Task: estimate the r2SCAN result for potassium hexafluoromolybdate(III) (space group Fm-3m).
Answer: mean atomic volume 18.2 A^3/atom

Q: What does PBE give for Ti6OsIr (space group Pm-3)?
A: The mean atomic volume is 15.8 A^3/atom.

Task: estimate the PBE result for HfSi2C3 (space group R3m).
Answer: mean atomic volume 11.7 A^3/atom

Q: What does r²SCAN+rVV10 give for AgLaAs2 (space group P4/nmm)?
A: The mean atomic volume is 22.3 A^3/atom.

Q: What does HSE06 give for tetragonal yttrium tantalate (space group I41/a)?
A: The mean atomic volume is 12.3 A^3/atom.
In the lab, YTaO4 (P2/c) shows a volume of 12.21 Å³/atom (diffraction).

Task: estimate the r²SCAN+U result for LiCoBO3 (space group P-1).
Answer: mean atomic volume 9.7 A^3/atom

Task: estimate the HSE06+D3 result for platinum(IV) oxide (space group I4/m).
Answer: mean atomic volume 12.9 A^3/atom

Q: What does r2SCAN give for Cu2NaCsSe2 (space group P-3m1)?
A: The mean atomic volume is 23.9 A^3/atom.

Task: estimate the r²SCAN+U result for Na2Mn3F12 (space group Cmm2).
Answer: mean atomic volume 13.0 A^3/atom

Q: What does PBE give for Zn2Au2U (space group I4/mmm)?
A: The mean atomic volume is 20.1 A^3/atom.

Q: What does r²SCAN+D4 give for C2N4S2 (space group C2/m)?
A: The mean atomic volume is 15.2 A^3/atom.

Task: estimate the r²SCAN+U result for scheelite-type terbium chromate(V).
Answer: mean atomic volume 11.8 A^3/atom
Experiment gives TbCrO4 (I41/amd) a volume of 13.44 Å³/atom (diffraction).

Q: What does r²SCAN+U give for CoI2 (space group I-43m)?
A: The mean atomic volume is 49.8 A^3/atom.

Task: estimate the r2SCAN result for TiNb3P8 (space group Pm).
Answer: mean atomic volume 15.9 A^3/atom

Q: What does r2SCAN give for tricobalt tetraselenide (space group C2/m)?
A: The mean atomic volume is 16.9 A^3/atom.
Experimentally, it has a volume of 16.29 Å³/atom (diffraction).

Q: What does r²SCAN+rVV10 give for Mg5CdP2N2 (space group P4/mmm)?
A: The mean atomic volume is 14.9 A^3/atom.

Q: What does PBE give for In3MnAs4 (space group P-43m)?
A: The mean atomic volume is 27.8 A^3/atom.

Q: What does r2SCAN give for Ti2Ag (space group I4/mmm)?
A: The mean atomic volume is 17.1 A^3/atom.

Task: estimate the r²SCAN+rVV10 result for YCa3Sb3 (space group R3c).
Answer: mean atomic volume 29.4 A^3/atom

Task: estimate the r²SCAN+U result for MnAgF5 (space group P-1).
Answer: mean atomic volume 13.8 A^3/atom

Task: estimate the r²SCAN+rVV10 result for SiAsTe3 (space group P2/m).
Answer: mean atomic volume 35.8 A^3/atom

Q: What does r2SCAN give for IrTeBr (space group P-3m1)?
A: The mean atomic volume is 26.9 A^3/atom.

Task: estimate the r²SCAN+rVV10 result for ZrNTe (space group P4/nmm).
Answer: mean atomic volume 21.9 A^3/atom

Task: estimate the HSE06+D3 result for MgPtO4H2 (space group Pm).
Answer: mean atomic volume 8.2 A^3/atom

Q: What does r2SCAN give for Ga4Co5Ge3 (space group R-3m)?
A: The mean atomic volume is 12.9 A^3/atom.

Q: What does PBE give for YRu2P2 (space group I4/mmm)?
A: The mean atomic volume is 15.8 A^3/atom.

Q: What does r2SCAN give for Ba2CuPdO4 (space group Imma)?
A: The mean atomic volume is 19.2 A^3/atom.

Task: estimate the r2SCAN result for ZnPtLi4Ge2 (space group R3m).
Answer: mean atomic volume 13.9 A^3/atom

Task: estimate the PBE result for NbFeCsO4 (space group I-4).
Answer: mean atomic volume 22.9 A^3/atom

Q: What does r²SCAN+rVV10 give for Co2I3Cl (space group P21)?
A: The mean atomic volume is 32.9 A^3/atom.

Task: estimate the PBE result for VLaSr2O6 (space group Cmc21).
Answer: mean atomic volume 16.8 A^3/atom

Q: What does r2SCAN give for LuCo4B4 (space group P42/n)?
A: The mean atomic volume is 9.8 A^3/atom.